Simulation summary

[DFT (PBEsol)] Cd3SSeTe in P3m1, (0001) biaxial strain ε_∥ = -1.5%, ordered-cell indexing: length of lattice vector a = 4.270 Å, lattice parameter c = 10.81 Å
[DFT (PBE)] scheelite-type barium tungstate: length of lattice vector a = 5.714 Å, lattice parameter c = 12.93 Å, crystallographic density D_x = 6.058 g/cm3, mean nearest-neighbour distance = 1.969 Å, mean W–neighbor distance (4 nearest neighbors) = 1.805 Å [experiment: a = 5.61, c = 12.71 Å, density 6.35 g/cm³ (tetragonal)]